DFT results

Crystal  Space group  System  experiment  Theory  Remark  Result
ordered SiS0.5Se1.5  Cm, monoclinic  -  -  HSE06+D3  -  calculated widest gap near the Fermi level 3.204 eV; calculated gap between filled and empty levels 3.204 eV
GeV6W  Pm-3, cubic  Mn_W defect, 1 in 4  -  HSE06  -  density of states within about 0.4 eV of the Fermi level 0.586 states/eV per atom
AlBInSb3  Imm2, orthorhombic  -  -  PBEsol  -  density of states within about 0.4 eV of the Fermi level 0.124 states/eV per atom
K2Te3  Pnma, orthorhombic  Bi_Te defect (6-fold site), 1 in 24  -  LDA  doubtful: it includes the strain energy of another functional's geometry  substitution energy 0.4 eV
Al4Ca2CuGa3  P-4m2, tetragonal  neutral V_Ga defect (5-fold site), 30-atom cell, from the pure elements  -  LDA  doubtful: it includes the strain energy of another functional's geometry  formation energy 1.7 eV
ordered HfPtS1.5Se2.5  -  Te_S defect (site 1 of 3) in a sheet, 1 in 9  -  BEEF-vdW  -  electron affinity 5.2 eV
Al2Ca3Ga4  C2/m, monoclinic  -  -  SevenNet-0 (machine-learned potential)  -  volume 22 Å³ per atom
PbMn2Br6  C2/m  -  -  LDA  doubtful  mean electron effective mass 1.65 electron masses
Zn2VFe3O8  R-3m  -  -  PBEsol  doubtful  density of states within about 0.4 eV of the Fermi level 0.514 states/eV per atom; spin polarisation near the Fermi level -61.01 %; largest spin moment on one atom 3.710 μB
F8Sn3  P21/c, monoclinic  As_Sn defect (6-fold site), 1 in 12  -  LDA  -  calculated widest gap near the Fermi level 1.397 eV; calculated gap between filled and empty levels 0.131 eV
LaPtPdGa2  P4/nmm  (100) surface, 4.3 Å film  -  r²SCAN+SOC  -  work function 3.1 eV
HfN  P63/mmc, hexagonal  neutral V_Hf defect, 36-atom cell, N-rich  -  PBEsol  -  formation energy 0.2 eV
Zr2NiAl8  P4/mmm  -  -  LDA  -  density of states within about 0.4 eV of the Fermi level 0.388 states/eV per atom
F6FeTl  R-3, rhombohedral  neutral F_i defect, 32-atom cell  -  GW (G0W0 from HSE06)  doubtful  calculated widest gap near the Fermi level 3.997 eV
La4InTe3  I4/mmm  Ga substituting for In, 1 in 4  -  r2SCAN  -  lattice constant a 6.502 Å; lattice constant c 13.05 Å; mean distance from the doped site to its 6 nearest neighbours 3.156 Å; change in volume per atom -0.723 %
P2Pd7Sn  Fmmm, orthorhombic  Zn_Pd defect (12-fold site), 1 in 21  -  r2SCAN  -  substitution energy 1.0 eV
O4Pb3  Pbam, orthorhombic  Se_O defect (4-fold site), 1 in 16  undoped O4Pb3 (red lead, P42/mbc): band gap = 2.14 eV  DD-RSH-CAM  -  calculated widest gap near the Fermi level 2.581 eV; calculated gap between filled and empty levels 2.581 eV
Au3InMg2Y3  Cm, monoclinic  Hg_Au defect (next to 2 In, 4 Mg and 3 Y), 1 in 9  -  HSE06  -  substitution energy 0.7 eV
Ca2Cr3O8 (110)  C2/m, monoclinic  5.1 Å film  -  PBEsol  -  net magnetic moment 0.5 μB per atom
MgMnSn  P4/nmm  As substituting for Sn, 1 in 8  -  r2SCAN  -  lattice constant a 4.274 Å; lattice constant c 6.827 Å; mean distance from the doped site to its 9 nearest neighbours 2.850 Å; change in volume per atom -1.920 %
Ca2Pd3Si  R-3m  Ga substituting for Si, 1 in 4  -  MS-PBEl  doubtful: it includes the strain energy of another functional's geometry  substitution energy -0.2 eV
CaSnO3  R-3  -  band gap = 4.4 eV (powder, optical absorption)  HSE06  -  calculated band gap 4.8 eV
Ag6Au5Ga  C2/m, monoclinic  neutral V_Au defect (next to 6 Ag and 6 Au), 36-atom cell  -  r2SCAN  -  density of states within about 0.4 eV of the Fermi level 0.282 states/eV per atom
Ag2CuMg  -  thin film exposing the (110) face, about 11 Å thick, with Au for the outermost Ag  -  HSE06  -  calculated band gap 0.0 eV
Pt3Sn (0001)  P63/mmc, hexagonal  4.6 Å film  -  HSE06  doubtful: it includes the strain energy of another functional's geometry  surface energy 1.3 J/m²
GaSe2Y  R3m, rhombohedral  -  -  PBEsol  -  bulk modulus 40 GPa
LaRhSi2  Cmcm  (001) surface, 8.4 Å film  -  SOGGA  -  work function 3.8 eV
ordered Mg0.25Zn0.75S0.875Se0.125  Cm, monoclinic  neutral V_Mg defect (site 2 of 2), 32-atom cell, from the pure elements  -  MACE-MPA-0+D3(BJ) (machine-learned potential)  -  formation energy 5.1 eV
Gd3O6Y  R-3, rhombohedral  Al_Y defect (site 2 of 2), 1 in 4  -  PBEsol  -  substitution energy 2.4 eV
As8Ge2PbSnZn4  C2, monoclinic  -  -  HSE06  -  formation energy -0.2 eV per atom
Pt4Au5  I4/mmm  (110) surface, 12.1 Å film  -  SG4  -  work function 5.5 eV
F6MoSr  I4/m, tetragonal  -  -  SevenNet-0 (machine-learned potential)  -  lowest optical phonon at the zone centre (negative if imaginary) 17.50 cm⁻¹